First-principles data

| Compound | Space group | Case | Method | Remark | Formation energy [eV per atom] | experiment |
|---|---|---|---|---|---|---|
| BiTe | P63/mmc | started as wurtzite | PBE+D3(BJ) | - | 0.2 | BiTe (P-3m1): formation enthalpy -34 kJ/mol (298 K, EMF of concentration cells) |
| BaSrMnSnO6 | P3m1 | - | PBE | - | -2.1 | - |
| Gd6Fe7Pt16 | Fm-3m | - | PBE+U | - | -0.7 | - |
| La3ScAg4 | No. 229 | - | optB88-vdW | doubtful: it includes the strain energy of another functional's geometry | -0.3 | - |
| Hf3GeO8 | No. 25 | - | PBE | - | -2.9 | - |
| LuAgPF | No. 160 | - | PBE+D3(BJ) | - | -1.6 | - |
| Y4As2S3 | No. 187 | - | PBEsol | - | -1.7 | - |
| MgLi2Sn | Fm-3m | - | PET-OMat-S (machine-learned potential) | - | -0.3 | - |
| HfSnSi2O8 | I-4m2 | - | PBE | - | -2.6 | - |
| K3GaO3 | No. 12 | - | PBE | doubtful: it includes the strain energy of another functional's geometry | -1.5 | - |
| Zr2NbAl9 | C2/m | - | PBEsol | doubtful: it includes the strain energy of another functional's geometry | -0.5 | - |
| Ru3Pt2 | No. 164 | - | MACE-MPA-0 (machine-learned potential) | - | 0.6 | - |
| hexagonal NiSe | - | - | MACE-MPA-0 (machine-learned potential) | - | -0.2 | NiSe (phase not stated): formation enthalpy -14.7 kcal/mol (precipitated) |
| ordered In0.5Ga0.5N | No. 156 | P3m1-ordered, unlike-pair fraction 12% | PET-OMat-S (machine-learned potential) | - | -0.2 | - |
| ZrPtSe4 | No. 10 | - | r2SCAN+rVV10 | doubtful: it includes the strain energy of another functional's geometry | -0.9 | - |
| wurtz-stannite AgCd2GaS4 | - | - | PBEsol+D3(BJ) | doubtful: it includes the strain energy of another functional's geometry | -0.6 | - |
| Ca3CTe | No. 221 | - | PET-OMat-S (machine-learned potential) | - | -0.6 | - |
| La4YLuO9 | Cm | - | rSCAN | doubtful: it includes the strain energy of another functional's geometry | -3.7 | - |
| corundum-type Ti2O3 | R-3c | - | PBE | doubtful: it includes the strain energy of another functional's geometry | -2.9 | formation enthalpy -1520.8 kJ/mol, or -3.1525 eV/atom (s-A (low-temperature), 298 K) |
| Na2CrO4 | No. 63 | - | LDA | doubtful: it includes the strain energy of another functional's geometry | -2.3 | formation enthalpy -1360.2 kJ/mol |
| AuBiSe2 | No. 156 | - | SCAN | doubtful: it includes the strain energy of another functional's geometry | 0.0 | - |
| K2CaTiO4 | No. 25 | - | vdW-DF-C09 | doubtful: it includes the strain energy of another functional's geometry | -2.7 | - |
| Cd5S4Se | Cm | - | PBEsol | - | -0.6 | - |
| CsRbZrF6 | No. 156 | - | optB88-vdW | doubtful: it includes the strain energy of another functional's geometry | -3.6 | - |
| ordered Zr0.75Ti0.25Si | No. 6 | - | PET-OMAD-S (machine-learned potential) | - | -1.0 | - |
| LaAuAl | P63/mmc | - | PBE | - | -0.7 | - |
| PdCuTi4 | No. 123 | - | MACE-MPA-0 (machine-learned potential) | - | 0.2 | - |
| Sr2SbF | No. 123 | - | PBEsol | - | -2.1 | - |
| cubic SrZrO3 | Pm-3m | - | PBE | - | -3.3 | SrZrO3 (Pnma): formation enthalpy -1767.3 kJ/mol (298 K) |
| Ge2SbGaTe5 | No. 156 | - | LDA | - | -0.1 | - |
| MgY2GeO6 | P4/mmm | - | PBEsol | - | -2.7 | - |
| ordered In0.5Ga0.5AlS3 | No. 146 | - | PET-MAD-S 1.6 (machine-learned potential) | - | -1.0 | - |